{"compound": "BiAg2ScS4", "space_group": "P2/m", "method": "HSE", "volume [Å³ per atom]": 21.0}
{"compound": "L10 PtCo", "system": "-2.25% (001) biaxial strain", "experiment": "unstrained PtCo (P4/mmm): volume = 13.34 Å³/atom (diffraction)", "method": "PET-OMat-S (machine-learned potential)", "volume [Å³ per atom]": 12.9}
{"compound": "CuAg2PS4", "space_group": "Aem2", "method": "HSE", "volume [Å³ per atom]": 20.3}
{"compound": "Ga2In2AsSb3", "space_group": "R-3m", "system": "-1.5% strain applied along the [0001] axis", "method": "r2SCAN-L", "volume [Å³ per atom]": 24.8}
{"compound": "tungsten digermanide", "space_group": "I4/mmm", "system": "-2.4% (110) biaxial strain", "method": "HSE12s", "volume [Å³ per atom]": 14.3}
{"compound": "C2H5Cl", "space_group": "P21/c", "system": "at 1 GPa", "experiment": "C2H5Cl (P21/c) at ambient pressure: volume = 10.85 Å³/atom (100 K, diffraction)", "method": "r2SCAN+D3(BJ)", "volume [Å³ per atom]": 9.3}
{"compound": "Co7Mn", "space_group": "Im-3m", "method": "MEAM (force field)", "volume [Å³ per atom]": 11.1}
{"compound": "Nb3HfO8", "space_group": "R-3m", "method": "MACE-MPA-0 (machine-learned potential)", "volume [Å³ per atom]": 10.8}